Calculated properties

At the HSE06 level, Ga4NAs2Sb (I-42m) (at 1.5 GPa) shows a ΔV/V of -1.690 %.
At the PBEsol level, C7Si4Ti3 (R3m, rhombohedral) (remark: doubtful) shows an εs of 19.3.
According to SevenNet-0+D3(BJ) (machine-learned potential), CaCdCl2F2 (P2/m, monoclinic) has an E_form of -2.50 eV per atom.
At the DD-PBE0 level, ordered Cd0.4Zn0.6S0.4Se0.6 (Imm2, orthorhombic) (-2.25% [010] uniaxial strain, lateral dimensions fixed) shows a computed Eg^dir of 2.159 eV.
According to r2SCAN+D3(BJ), aluminum monoselenide (R3m, rhombohedral) has a mean atomic volume of 24.9 A^3/atom.
According to r2SCAN, C2GeTi3 MAX phase (-0.8% biaxial strain parallel to (0001)) has a computed electronic band gap of 0.00 eV. Experimentally, unstrained C2GeTi3 (MAX phase, P63/mmc) has a band gap of 0 eV (a metal, no gap).
At the PBEsol level, AgGaSc2 (P4/mmm, tetragonal) shows a mean density of states in a window of roughly ±0.2 eV centred on EF of 0.952 states/eV per atom, a modulus of rigidity (Hill average) of 38.44 GPa, a polycrystalline Young's modulus (Hill) of 101.0 GPa, a C11 of 161.3 GPa, a C12 of 32.65 GPa and a C13 of 77.01 GPa.
At the HSE06 level, Ge3Pd4Pt2 (Amm2, orthorhombic) shows a mean atomic volume of 15.1 A^3/atom.
According to evGW0@r2SCAN, ordered Si0.5Ge0.5 (Imm2, orthorhombic) (-2.4% (001) biaxial strain, out-of-plane dimension fixed) has a computed electronic band gap of 0.46 eV. Experimentally, Si0.5Ge0.5 (alloy, amorphous) has an optical gap of 1.45 eV (film, hydrogenated a-Si,Ge:H, about 50 at.% Ge, glow discharge, Tauc plot).
According to HSE06, Al4AsInN4 (R3m, rhombohedral) has a mean atomic volume of 13.4 A^3/atom.
According to SevenNet-0 (machine-learned potential), AgAlSe2 (P-4m2) has a mean atomic volume of 25.4 A^3/atom. As measured, AgAlSe2 (I-42d) has a volume of 23.83 Å³/atom (diffraction).
At the r2SCAN level, ordered Zn0.25Hg0.75S0.5Te0.5 (R3m, rhombohedral) (remark: without LO-TO splitting) shows a top zone-centre optical mode of 271 cm-1.